Formula & Space group & Case & Functional & Theoretical Eg [eV] & lab value \\
\hline
SnBaSe₂Te & - & nanosheet & DFT-r2SCAN & 0.0 & - \\
HfZr₂O₆ & P3̄m1 & at a pressure of 5 GPa & AM05 & 3.4 & - \\
GaTa & P4/mmm & - & DFT-PBE & 0.0 & - \\
SnVS₄ & - & nanosheet, strained +1.5% along both in-plane axes & DFT-PBE & 0.0 & - \\
PbMgF₆ & P4/mmm & at a pressure of 4.5 GPa & DFT-PBE & 0.0 & - \\
Ga₆In₂Se₅S₃ & P3m1 & -2.25% equibiaxial strain in (0001) & HSE06@PBE & 1.9 & - \\
Ge₁₅Si & Pm & at a pressure of 1 GPa & GFN1-xTB (tight binding) & 0.0 & - \\
mercury(II) sulfate & F4̄3m & at a pressure of 8 GPa & TPSS & 2.7 & HgSO4 (Pmn21) at ambient pressure: band gap = 4.13 eV (298 K, UV-Vis-NIR transmittance) \\
YCo5 & P6/mmm & +1.5% biaxial strain in the (0001) plane & DFT-PBEsol & 0.0 & - \\
SnZrSr₂O₆ & P4/mmm & - & HSE06@PBE & 4.4 & - \\
ScTlF₄ & P4/mmm & +1% [001] uniaxial strain & WC & 4.4 & - \\
rock-salt indium mononitride & - & - & SCAN & 0.4 & InN (P63mc): band gap = 0.7 eV (photoluminescence) \\